rhombohedral Fe$_3$PO$_4$F$_3$ (R3) by PBE+U -> magnetization M 0.00 μ_B/atom
monoclinic SbVF$_8$ (C2/m) by DFT (PBE) -> magnetization M 0.10 μ_B/atom
CdHgNi4O8 (F-43m) by DFT (LDA) -> magnetization M 0.19 μ_B/atom
tetragonal La$_2$FeAlO$_6$ (P4/mmm), pressure: 5 GPa by BLYP (remark: doubtful) -> magnetization M 0.23 μ_B/atom
hexagonal FeTaS$_4$ (P$\bar{6}$m2), (0001) in-plane biaxial strain of -1.5% by PBE+D3(BJ) (remark: doubtful) -> magnetization M 0.24 μ_B/atom
cubic calcium ruthenium trioxide (Pm$\bar{3}$m) by DFT (PBE) -> magnetization M 0.40 μ_B/atom
rhombohedral Pb$_3$CoIrO$_6$ (R$\bar{3}$c) by DFT (r2SCAN) -> magnetization M 0.00 μ_B/atom
tetragonal BaMnSb$_2$ (I4/mmm), (100) in-plane biaxial strain of -2.4% by DFT (LDA) -> magnetization M 0.00 μ_B/atom
monoclinic Tl$_2$Fe$_2$O$_3$ (P2$_1$/c) by DFT (r2SCAN) -> magnetization M 0.00 μ_B/atom
monoclinic IrRhCo$_2$ (P2/m) by DFT (r2SCAN) -> magnetization M 1.35 μ_B/atom
FePb2TaO6 (Fm-3m) by DFT (LDA) -> magnetization M 0.48 μ_B/atom
tetragonal Pb$_2$FeBiO$_6$ (P4/mmm), at the lattice parameters of Pb$_2$FeNbO$_6$ by DFT (PBE) -> magnetization M 0.38 μ_B/atom
MnVP2 (P-3m1) by DFT (PBE) -> magnetization M 0.40 μ_B/atom
tetragonal Ti$_4$Co$_5$Ni (P4/mmm), uniaxial [100] strain of +0.8% by DFT (PBE) (remark: doubtful) -> magnetization M 0.37 μ_B/atom
tetragonal SrCaFe$_2$Bi$_4$ (P4mm) by DFT (PBE) (remark: not the ground state) -> magnetization M 0.70 μ_B/atom
tetragonal barium iron niobate (Ba$_2$FeNbO$_6$) (P4/mmm), (110) in-plane biaxial strain of -3% by AM05 (remark: not the ground state) -> magnetization M 0.36 μ_B/atom
orthorhombic W$_3$CoB$_3$ (Cmcm) by DFT (PBE) -> magnetization M 0.00 μ_B/atom
rhombohedral LuCoMnO$_4$ (R3m), (0001) in-plane biaxial strain of -1.5% by DFT (PBE) -> magnetization M 0.97 μ_B/atom
GdCuSn (P63mc), +2% uniaxial strain along [1-100] by DFT (PBEsol) -> magnetization M 2.37 μ_B/atom
monoclinic CrPtS$_4$ (P2/m), (100) in-plane biaxial strain of +1% by hybrid DFT (HSE06) -> magnetization M 0.46 μ_B/atom
rhombohedral Ni$_3$Fe (R$\bar{3}$m), uniaxial [0001] strain of -1.2% by DFT (PBEsol) -> magnetization M 1.09 μ_B/atom; vs experiment: unstrained Ni3Fe (Pm-3m): saturation moment per atom = 1.183 μB (magnetic induction)
cubic Ba$_2$MnMoO$_6$ (Fm$\bar{3}$m), pressure: 4 GPa by DFT (LDA) -> magnetization M 0.37 μ_B/atom
trigonal CoPdCu (P$\bar{3}$m1), (0001) in-plane biaxial strain of -0.75% by LAK -> magnetization M 0.71 μ_B/atom
tetragonal SRO (I4/mcm) by revTPSS -> magnetization M 0.39 μ_B/atom; vs experiment: SrRuO3 (Pnma): net moment = 0.324 μB/atom (roughly, extrapolated to 0 K, by SQUID magnetometry, on a single crystal)
tetragonal CsNa$_3$Mn$_2$F$_{12}$ (P$\bar{4}$m2) by PBE+U -> magnetization M 0.33 μ_B/atom
tetragonal Fe$_2$Pt$_3$Ni$_3$ (P4mm) by DFT (PBEsol) -> magnetization M 1.15 μ_B/atom
monoclinic PbMnTe$_2$ (C2/m), at the lattice parameters of CaMnTe$_2$ by DFT (PBE) -> magnetization M 0.00 μ_B/atom
orthorhombic AgCo$_3$ (Pmmm), at the lattice parameters of FeCo$_3$ by DFT (PBE) -> magnetization M 1.17 μ_B/atom
orthorhombic RhCoCuNi (Pmm2), Pmm2 atomic arrangement with 50% mixed pairs by AM05 -> magnetization M 0.81 μ_B/atom
tetragonal VFe$_3$N (P4/mmm) by DFT (LDA) -> magnetization M 0.54 μ_B/atom
orthorhombic Nb$_2$RuIrO$_8$ (Cmmm), [010] axis strained by +3%, remaining dimensions unchanged by DFT (PBE) -> magnetization M 0.09 μ_B/atom
tetragonal BaFe$_2$HfO$_6$ (P4/mmm) by LAK -> magnetization M 0.92 μ_B/atom